Simulation summary

compound & symmetry & case & method & remark & volume [Å³ per atom] & experiment \\
\hline
Cs1 Sb1 Sn1 & P3m1, no. 156 & - & r2SCAN+rVV10 & - & 40.8 & - \\
La4 Sc1 & R-3m, no. 166 & under 1.5 GPa & HSE06 & - & 33.9 & - \\
Au1 Bi3 Sn2 & Cc, no. 9 & - & r2SCAN & - & 37.3 & - \\
Al1 Ir1 Mg1 Ti1 & F-43m, no. 216 & biaxial ε_∥ = +2.4%, (001) plane & r2SCAN & - & 15.3 & - \\
As1 B7 N2 P4 & R3m, no. 160 & - & HSE06 & - & 10.3 & - \\
InSb3Se3Te3 & Pm & - & BEEF-vdW & - & 32.1 & - \\
Ba3 In2 O6 & I4/mmm, no. 139 & -1% [110] uniaxial strain & MACE-MPA-0 (machine-learned potential) & - & 18.0 & unstrained Ba3 In2 O6 (I4/mmm): volume 17.29 Å³/atom (diffraction) \\
Hf2 Mo1 N4 Zr1 & Pmmm, no. 47 & - & HSE06 & - & 11.3 & - \\
Al1 Cl1 S1 & P-1, no. 2 & - & HSE06+D3 & - & 25.3 & - \\
Pd1 V2 & P4/nmm, no. 129 & under 2 GPa & MS-B86bl & - & 13.7 & - \\
MgS & R3m & - & HISS & - & 22.5 & MgS (Fm-3m): volume 17.61 Å³/atom (diffraction) \\
Ba2 O6 Ru1 Tl1 & Fm-3m, no. 225 & - & HSE06 & not the ground state & 14.3 & - \\
Cu1 Mo1 Pt1 & I4mm, no. 107 & - & r2SCAN & - & 14.0 & - \\
Cs1 H5 K2 Rb2 & C2/m, no. 12 & - & SevenNet-l3i5 (machine-learned potential) & - & 27.1 & - \\
Ti6N2O & P-31m & - & PBEsol & - & 12.0 & - \\
B3 P2 Sb1 & Imm2, no. 44 & - & LDA & - & 13.3 & - \\
Al1 Au1 Nb1 & P6_3/mmc, no. 194 & - & SevenNet-l3i5 (machine-learned potential) & - & 16.9 & - \\
Be1 Cd1 Se2 & Cm, no. 8 & under 1 GPa & r2SCAN & - & 22.0 & - \\
C49 titanium disilicide & Cmcm, no. 63 & biaxial ε_∥ = -1%, (100) plane & r2SCAN & - & 14.0 & unstrained TiSi2 (Fddd): volume 14.14 Å³/atom (diffraction) \\
Al2 Cu2 Ga1 Ni1 Ti3 & Amm2, no. 38 & - & SevenNet-0 (machine-learned potential) & doubtful: it relaxed to a cell whose proportions differ from the given one's by over 8% & 14.4 & - \\
Al1 Cu1 Hf1 Ir1 & F-43m, no. 216 & - & HSE06 & - & 15.4 & - \\
cesium hexafluorohafnate (Cs2HfF6) & Fm-3m, no. 225 & - & LDA & - & 18.7 & Cs2HfF6 (P-3m1): volume 19.65 Å³/atom (diffraction) \\
scheelite-type scandium vanadate & - & - & GAM & - & 10.9 & ScVO4 (I41/amd): volume 11.79 Å³/atom (296 K, diffraction) \\
Al1 As5 Ga2 Tl2 & R3m, no. 160 & - & HSE06 & - & 25.8 & - \\